Calculated properties

We ran PBEsol+D3 on silicon(IV) selenide in I-42d (remark: doubtful: it relaxed to a cell whose proportions differ from the given one's by over 8%) and found that its volume is 24.7 Å³/atom. In the lab, SiSe2 (Ibam) shows a volume of 28.25 Å³/atom (diffraction).
When Al3 Cu2 in P-3m1 is calculated with PBEsol, the volume is 14.5 Å³/atom.
We ran PBEsol on Ba2Sb in I4/mmm and found that its volume is 40.9 Å³/atom.
We ran PBEsol on C4 Ge1 Mo1 W2 in P3m1 and found that its volume is 12.4 Å³/atom.
We ran r2SCAN on Ir1 Ta2 W1 in Fm-3m and found that its volume is 16.4 Å³/atom.
We ran PBEsol on rocksalt calcium monotelluride in Fm-3m and found that its volume is 31.1 Å³/atom. Measurements on it find a volume of 31.93 Å³/atom (diffraction).
When As1 B6 P2 Sb3 in P3m1 is calculated with PBEsol, the volume is 15.0 Å³/atom.
When Au2 Bi1 In2 Sb1 in P-4m2 (under biaxial strain of +2% in the (001) plane) is calculated with r²SCAN+SOC, the volume is 26.2 Å³/atom.